[HSE06] barium palladium hydride (BaPdH₂) (R3̄m): computed smallest direct gap = 1.583 eV
[r2SCAN+D3(BJ)-ATM] LuNbO₄ (lutetium niobate) (P2₁/c): E_form = -3.4 eV/atom
[r2SCAN] Li-Ta-Ir-Al compound LiTaIrAl (F4̄3m), +4.5% biaxial strain in the (001) plane: strain energy = 48.34 meV atom⁻¹, mean biaxial stress (tension positive) = 11.58 GPa
[PET-MAD-S 1.6 (machine-learned potential)] Bi2O2Se (I4/mmm): cell volume per atom = 19 Å^3/atom [measured: volume = 18.49 Å³/atom (diffraction)]
[r2SCAN] Pb₂ZrTiO₆ (PZT 50/50) (Cm), -4.5% biaxial strain in the (010) plane (remark: without LO-TO splitting): highest optical phonon frequency at Γ = 832 cm^-1
[PET-OMat-S (machine-learned potential)] magnesium vanadium oxide (Mg₄VO₅) (I4/m) (remark: not the ground state): cell volume per atom = 10 Å^3/atom
[HSE06] AsBSi₂ (I4̄2d): computed smallest direct gap = 0.644 eV
[MS2] SrGeSSe (P4/mmm): directional harmonic mean hole mass ⟨1/mh*⟩⁻¹ = 0.128 m0
[PBEsol] Mg-Nb-Co compound MgNbCo₂ (P4/mmm): computed band-gap energy = 0.0 eV
[HSE06+BSE] MgO₅Si₂ (Cmcm): exciton binding energy (lowest direct state) = 0.851 eV, energy of the first bright exciton = 6.013 eV, index of refraction n at a wavelength of 589 nm accounting for electron-hole attraction = 1.788
[WC] In3Al2P3As2 (Imm2), +2% biaxial strain in the (001) plane: strain energy = 5.513 meV atom⁻¹, mean biaxial stress (tension positive) = 1.746 GPa
[HSEsol] In6P3As2Sb (Pmm2): cell volume per atom = 27 Å^3/atom
[rVV10] 1T-vanadium diselenide (P3̄m1), +0.8% biaxial strain in the (0001) plane: lowest zone-center optical phonon frequency (negative if imaginary) = 134.7 cm^-1
[LDA] rubidium manganese iodide (Rb₂MnI₄) (I4/mmm), -2.25% biaxial strain in the (001) plane, other dimensions held: net magnetic moment μ = 0.0 μB/atom
[r2SCAN] yttrium hafnium zirconium antimonide (Y₄HfZr₃Sb₄) (C2/m): DOS near EF (about ±0.4 eV) = 0.897 states/eV per atom, frequency of the highest optical mode at Γ in the computed cell = 220.2 cm^-1, mixing energy relative to YZrSb and YHfSb in the I4/mmm structure = -0.146 meV atom⁻¹
[LDA] barium magnesium oxide (Ba₃MgO) (Pm3̄m): E_form = -1.2 eV/atom